1. monoclinic RhZr₂Ge (P2₁/m): GGA-PBEsol (remark: without LO-TO splitting) top zone-centre optical mode 228 cm^-1
2. HfZr4 (Immm), +1% biaxial strain in the (010) plane: PET-MAD-S 1.6 (machine-learned potential) (remark: without LO-TO splitting) top zone-centre optical mode 172 cm^-1
3. TiNb2Mn (Immm): MACE-MPA-0 (machine-learned potential) (remark: without LO-TO splitting) top zone-centre optical mode 253 cm^-1
4. Sr3N2 (C2/m): PET-MAD-S 1.6 (machine-learned potential) (remark: without LO-TO splitting) top zone-centre optical mode 474 cm^-1
5. tungstenite (WS₂) (P6₃/mmc), shear strain of +3.38% between the [112̄0] and [0001] directions: r2SCAN+D3(BJ) (remark: without LO-TO splitting) top zone-centre optical mode 445 cm^-1 [observed: WS2 (P63/mmc): highest zone-centre phonon 438 cm⁻¹ (at 300 K, by infrared reflectance, on a pressed pellet)]
6. rock-salt CaO (Fm-3m), -2% biaxial strain in the (111) plane: r²SCAN (remark: without LO-TO splitting) top zone-centre optical mode 315 cm^-1 [observed: unstrained CaO (Fm-3m): highest zone-centre phonon 311 cm⁻¹]
7. BeZn2Te3 (Cmc21): r²SCAN (remark: without LO-TO splitting) top zone-centre optical mode 445 cm^-1
8. MgZr2Al (P4/mmm): DFT-LDA (remark: without LO-TO splitting) top zone-centre optical mode 321 cm^-1
9. CuAu-ordered CuAlSe2 (P-4m2), -1.6% uniaxial strain along [110]: vdW-DF-cx (remark: without LO-TO splitting) top zone-centre optical mode 375 cm^-1
10. hexagonal ordered W₀.₅Mo₀.₅S₂ (P6̄m2), -3% [112̄0] uniaxial strain: rev-vdW-DF2 (remark: without LO-TO splitting) top zone-centre optical mode 464 cm^-1
11. tetragonal VZrTi₂Ge₂ (P4̄m2): HSEsol (remark: without LO-TO splitting) top zone-centre optical mode 350 cm^-1
12. trigonal Al₃NiRu₂ (P3̄m1), +1.5% isotropic strain within the (0001) plane: SevenNet-0 (machine-learned potential) (remark: without LO-TO splitting) top zone-centre optical mode 279 cm^-1
13. monoclinic TlLa₂NaTe₄ (P2/m): vdW-DF3-opt2 (remark: without LO-TO splitting) top zone-centre optical mode 147 cm^-1
14. shandite-type In₂Ni₃Se₂, P = 16 GPa: r²SCAN (remark: without LO-TO splitting) top zone-centre optical mode 386 cm^-1
15. tetragonal Zr₂Pr₂O₅S₂ (I4/mmm): GGA-PBEsol (remark: without LO-TO splitting) top zone-centre optical mode 805 cm^-1
16. tetragonal Al₄Fe₅Si (P4/mmm), under biaxial strain of +3% in the (110) plane, other dimensions fixed: GGA-PBEsol (remark: without LO-TO splitting) top zone-centre optical mode 342 cm^-1